compound & space group & system & functional & remark & result & measured \\
\hline
monoclinic Al$_{4}$Li$_{5}$ & #12 & $\mathrm{Zn_{Al}}$ defect (next to 3 Al and 11 Li), 1 out of 32 & DFT (r2SCAN) & - & DOS within ~0.4 eV of E$_{F}$ 0.153 states/eV per atom & - \\
YPtGa3 & I-4m2 & neutral O interstitial, 25-atom cell & DFT-PBEsol & - & DOS within ~0.4 eV of E$_{F}$ 0.354 states/eV per atom & - \\
trigonal GeSi$_{4}$C & #156 & $\mathrm{Bi_{Ge}}$ defect, 1 out of 4 & DFT (r2SCAN) & - & DOS within ~0.4 eV of E$_{F}$ 0.158 states/eV per atom & - \\
tetragonal Pd$_{8}$Ba$_{4}$P$_{3}$NSb$_{4}$ & #107 & - & DFT-PBEsol & doubtful & DOS within ~0.4 eV of E$_{F}$ 0.429 states/eV per atom & - \\
trigonal Cu$_{2}$Ru$_{4}$Ta$_{3}$Ti$_{3}$ & #164 & - & r2SCAN+D3(BJ) & - & DOS within ~0.4 eV of E$_{F}$ 0.500 states/eV per atom & - \\
triclinic VWSi$_{4}$ & #2 & - & DFT-PBE & - & DOS within ~0.4 eV of E$_{F}$ 0.316 states/eV per atom & - \\
trigonal Si$_{2}$CGe & #156 & - & GFN1-xTB (tight binding) & - & DOS within ~0.4 eV of E$_{F}$ 0.163 states/eV per atom & - \\
hexagonal CuCaP & #194 & $\mathrm{Pd_{Cu}}$ defect, 1 out of 8 & DFT (r2SCAN) & doubtful: the average over energy may be far from the value at the Fermi level itself, and can even change the other way & DOS within ~0.4 eV of E$_{F}$ 0.118 states/eV per atom & - \\
tetragonal ordered W$_{0.5}$Mo$_{0.5}$ & #123 & biaxially strained by +0.75% in the (001) plane & DFT (LDA) & - & DOS within ~0.4 eV of E$_{F}$ 0.564 states/eV per atom & - \\
tetragonal Al$_{6}$MoNb & #123 & - & DFT-PBEsol & doubtful & DOS within ~0.4 eV of E$_{F}$ 0.387 states/eV per atom & - \\
fcc Ni & - & - & DFT-PBEsol & - & DOS within ~0.4 eV of E$_{F}$ 1.500 states/eV per atom; spin polarization P close to the Fermi level -68.44 %; maximum local spin moment 0.649 μB; ħω_p (directional average) 7.316 eV; orientation-averaged ρλ product 3.871 10⁻¹⁶ Ω m² & ordered moment 0.6 μB (fcc, for Ni, 0 K, neutron diffraction), plasma energy 4.88 eV (Drude fit by eye to infrared optical constants); Ni (Fm-3m): product of resistivity and mean free path 18.3 10⁻¹⁶ Ω m² (film, 295 K, by Fuchs' model, Fuchs-Sondheimer fit of resistivity against thickness) \\
trigonal ordered Sn$_{0.125}$Ge$_{0.75}$Si$_{0.125}$ & #156 & $\mathrm{Ga_{Sn}}$ defect, 1 out of 4 & GFN1-xTB (tight binding) & - & DOS within ~0.4 eV of E$_{F}$ 0.123 states/eV per atom & - \\
cubic Fe$_{2}$LaBaO$_{6}$ & #225 & - & DFT (LDA) & - & DOS within ~0.4 eV of E$_{F}$ 0.354 states/eV per atom; spin polarization P close to the Fermi level -51.21 %; G$_{Hill}$ 110.6 GPa; VRH-averaged elastic modulus E 279.7 GPa; maximum local spin moment 2.419 μB; polycrystalline Poisson's ratio ν (Hill average) 0.265 & - \\
NaTh & Cmmm & - & DFT-PBEsol & - & DOS within ~0.4 eV of E$_{F}$ 1.120 states/eV per atom & - \\
monoclinic Pt$_{6}$NiCoSi$_{8}$ & #8 & - & AM05 & - & DOS within ~0.4 eV of E$_{F}$ 0.263 states/eV per atom; energy relative to the composition-weighted average of NiPt$_{3}$Si$_{4}$ and CoPt$_{3}$Si$_{4}$ in their Pm forms -1.771 meV per atom & - \\
orthorhombic WGeSi & #65 & neutral $\mathrm{V_{Ge}}$ defect, 36 atoms per supercell & DFT-PBEsol & - & DOS within ~0.4 eV of E$_{F}$ 0.287 states/eV per atom & - \\
tetragonal Al$_{2}$CuIr & #123 & - & DFT (r2SCAN) & - & DOS within ~0.4 eV of E$_{F}$ 0.254 states/eV per atom & - \\
hexagonal W$_{2}$TiCN$_{2}$ & #187 & neutral $\mathrm{N_{C}}$ defect, 24 atoms per supercell & DFT (r2SCAN) & - & DOS within ~0.4 eV of E$_{F}$ 0.176 states/eV per atom & - \\
CsCl-type ZnLa & #221 & $\mathrm{Zr_{La}}$ defect, 1 out of 16 & DFT-PBEsol & - & DOS within ~0.4 eV of E$_{F}$ 0.908 states/eV per atom & - \\
rhombohedral ordered Sn$_{0.1}$Ge$_{0.7}$Si$_{0.2}$ & #160 & - & DFT (r2SCAN) & - & DOS within ~0.4 eV of E$_{F}$ 0.038 states/eV per atom & - \\
fcc Ru & - & - & DFT-PBE & - & DOS within ~0.4 eV of E$_{F}$ 1.137 states/eV per atom; G$_{Hill}$ 181.9 GPa; VRH-averaged elastic modulus E 456.1 GPa; single-crystal elastic constant C11 472.1 GPa; single-crystal elastic constant C12 227.4 GPa; single-crystal elastic constant C44 237.2 GPa & Ru (P63/mmc): shear modulus 172 GPa, Young's modulus 414 GPa (static) \\
tetragonal RuSnSr$_{2}$O$_{6}$ & #87 & - & DFT (LDA) & - & DOS within ~0.4 eV of E$_{F}$ 0.399 states/eV per atom; spin polarization P close to the Fermi level -68.93 %; maximum local spin moment 1.040 μB & - \\
A15 Nb$_{3}$Ge & #223 & - & RPBE & doubtful & DOS within ~0.4 eV of E$_{F}$ 1.050 states/eV per atom & - \\
orthorhombic Ru$_{3}$TiO$_{8}$ & #71 & - & DFT (r2SCAN) & - & DOS within ~0.4 eV of E$_{F}$ 0.613 states/eV per atom & - \\